Calculated properties

Within PBEsol, 2H-copper(I) gallium oxide ((0001)-plane biaxial strain: +3%, cell clamped out of plane) is found to have a lowest optical phonon frequency at Γ (imaginary shown as negative) of 55.26 1/cm.

cubic tungstia was studied in PET-MAD-S 1.6 (machine-learned potential), where its lowest optical phonon frequency at Γ (imaginary shown as negative) equals -248.5 1/cm.

LaMnNi₄Sn in P6₃/mmc was studied in PBE, where its largest atomic spin magnetic moment equals 3.190 Bohr magnetons.

In the lab, Ir (Fm-3m) shows a volume of 14.15 Å³/atom (diffraction). hexagonal close-packed iridium was studied in GFN1-xTB (tight binding), where its atomic volume equals 15 Å³ per atom.

Within PET-OMat-S (machine-learned potential), ordered InSb₀.₅As₀.₅ in Ima2 is found to have an atomic volume of 33 Å³ per atom.

YSc₃GaN₅ in R3m was studied in PET-MAD-S 1.6 (machine-learned potential), where its atomic volume equals 12 Å³ per atom.

GeSiN₂O in Cm was studied in PBE, where its d_max from Ge to its first coordination shell equals 1.861 Å.

Within PBEsol, B₆PN₅ in P31m is found to have an effective mass of electrons of 0.40 m_0.

Within PBEsol, Ni5CoSi2Ge in Amm2 is found to have a calculated bandgap energy of 0.0 eV.

LaOH in Fddd (under 9 GPa) was studied in PBE, where its lattice constant a equals 7.449 Å, its lattice parameter b equals 9.113 Å, its c equals 11.33 Å, its mass density equals 5.386 g/cm3, its average nearest-neighbour interatomic distance equals 2.319 Å and its shortest center-to-vertex distance in the H coordination polyhedron equals 2.306 Å.

Within WC, ThGeSe in I4/mmm (uniaxial [100] strain of -1.2%) is found to have an electronic density of states near the Fermi level (within about 0.2 eV) of 0.181 states/eV per atom.

Within rigid-ion Morse (force field), magnesium metasilicate in C2/m (+2.25% strain along the [010] axis, no transverse cell relaxation) is found to have a lowest optical phonon frequency at Γ (imaginary shown as negative) of 152.3 1/cm.

Within PBE, rhombohedral Sb in R-3m (+1% biaxial strain in the (0001) plane) is found to have a strain-induced change in total energy of 1.661 meV per atom and a direction-averaged in-plane stress σ_ip (positive for tension) of 0.871 GPa.

Within PBE, TaNb3As2P2 in Cm (-0.8% uniaxial strain along [010]) is found to have a d_max from As to its first coordination shell of 2.646 Å and a strain averaged over the two transverse directions of 0.267 %.

Within PBEsol, YScTa₂O₈ in P2 (+1.6% (001) biaxial strain) (remark: doubtful) is found to have a hole conductivity effective mass (directional harmonic mean) of 2.658 m_0.

Within PET-MAD-S 1.6 (machine-learned potential), LiFeP in P4/nmm (uniaxial [001] strain of +3%) (remark: without LO-TO splitting) is found to have a top zone-centre optical mode of 405 1/cm.

Within PBEsol, In₂GaN₃ in I4̄m2 is found to have a lattice constant a of 3.398 Å, a c of 14.58 Å, a mass density of 6.737 g/cm3 and an average nearest-neighbour interatomic distance of 2.063 Å.

Cu2Al2SSe3 in C2 was studied in PET-OMAD-S (machine-learned potential), where its bulk modulus equals 74 GPa.

NiAg in R3̄m (+1.5% strain along the [0001] axis, no transverse cell relaxation) was studied in WC, where its average Fermi velocity equals 3.058 10⁵ m/s.

Li₂Zr₂MnF₁₄ in C2/m was studied in r2SCAN, where its net magnetization equals 0.2 μB per atom.

Sc₄GeTe₇ in P3̄m1 was studied in HSE06, where its calculated bandgap energy equals 1.0 eV.

ordered CdS₀.₅Se₀.₅ in P4/mmm (uniaxial [001] strain of +1.6%) was studied in PBEsol, where its strain averaged over the two transverse directions equals -0.386 %.

Ni₃AgBi in P6̄m2 was studied in MACE-MPA-0 (machine-learned potential), where its second-order elastic constant C44 equals 13.18 GPa and its VRH Poisson's ratio equals 0.425.

Within MEAM (force field), PdNi₂ in Immm (+1.5% strain along the [001] axis, no transverse cell relaxation) is found to have a strain-induced change in total energy of 2.393 meV per atom and a uniaxial tensile stress (negative in compression) of 4.002 GPa.